DFT results

r²SCAN gives InTe2 (P-3m1) (-1% biaxial strain in the (001) plane) a calculated electronic band gap of 0.00 eV.
GGA-PBE gives VZr (Pm-3m, no. 221) (-1.2% strain applied along the [001] axis) a calculated electronic band gap of 0.00 eV.
HSE06@PBE gives InGaAlP3 (P3m1, no. 156) ((10-10) in-plane biaxial strain of -1%) a calculated electronic band gap of 1.88 eV.
BLYP gives PbIrAs2 (R3m) (at 4 GPa) a calculated electronic band gap of 0.00 eV.
HSE06@PBE predicts that Ge8S2Se5Te (Pm, no. 6) (-1% strain applied along the [100] axis) has a calculated electronic band gap of 1.00 eV.
DFT-LDA predicts that InSc2AlO6 (R3, no. 146) (+1.5% biaxial (0001) strain at constant perpendicular cell length) has a calculated electronic band gap of 3.45 eV.
HSE06@PBE predicts that La3AgSiS7 (P6_3, no. 173) has a calculated electronic band gap of 3.42 eV.
rev-vdW-DF2 gives AlB5N6 (Amm2, no. 38) (under 1 GPa) a calculated electronic band gap of 3.02 eV.
r²SCAN predicts that Ga2PSb (P-4m2) (on the lattice of In2PSb) has a calculated electronic band gap of 0.00 eV.
PBE+D2 predicts that GeSc4Te7 (P-3m1, no. 164) has a calculated electronic band gap of 0.38 eV.
HSE06@PBE gives MgGeN2 (P3m1, no. 156) (under 12 GPa) a calculated electronic band gap of 1.94 eV. In the lab, MgGeN2 (Pna21) shows a band gap of 4.28 eV (film, optical transmittance).
HSE06@PBE predicts that LuGa2AlO6 (Cm, no. 8) has a calculated electronic band gap of 4.32 eV.
MS2 predicts that TaNb3Bi4 (Pmm2) has a calculated electronic band gap of 0.00 eV.
LDA (VWN) predicts that Ti3Co3Ge2Si (P-6, no. 174) (under 12 GPa) has a calculated electronic band gap of 0.00 eV.
HSE06+SOC gives cubic HfO2 (Fm-3m, no. 225) a calculated electronic band gap of 5.48 eV. In the lab, HfO2 (phase not stated) shows a band gap of 5.65 eV (300 K).
DFT-LDA predicts that Rb2SrPbBr6 (P2_1/c, no. 14) (-3.6% strain applied along the [100] axis) has a calculated electronic band gap of 2.43 eV.
HSEsol gives NaZnP (P6_3mc, no. 186) (in the NaSnP lattice) a calculated electronic band gap of 0.00 eV.
HSE06@PBE predicts that MgCd3O4 (P3m1, no. 156) has a calculated electronic band gap of 1.44 eV.
mBJ predicts that α-quartz GeO2 (P3_221, no. 154) has a calculated electronic band gap of 5.66 eV. In the lab, GeO2 (P3221) shows a band gap of 6.6 eV (hexagonal, quartz type).
GGA-PBE gives Al3As2Sb (I-4m2, no. 119) a calculated electronic band gap of 1.18 eV.
DFT-LDA gives ZrVSi (P4/nmm) (+4.5% shear strain between [001] and [100]) a calculated electronic band gap of 0.00 eV.
GGA-PBEsol gives KHgAs (P6_3mc, no. 186) (in the KSnAs lattice) a calculated electronic band gap of 0.00 eV. Experimentally, unstrained KHgAs (P63/mmc) has a band gap of 0.14 eV (single crystal, thermal activation fit of resistivity).
r²SCAN gives hexagonal Mg2Ni (P6222) a calculated electronic band gap of 0.00 eV.
GGA-PBEsol predicts that Y3Sc2GaN6 (Cm, no. 8) (in the Y3Sc2InN6 lattice) has a calculated electronic band gap of 0.40 eV.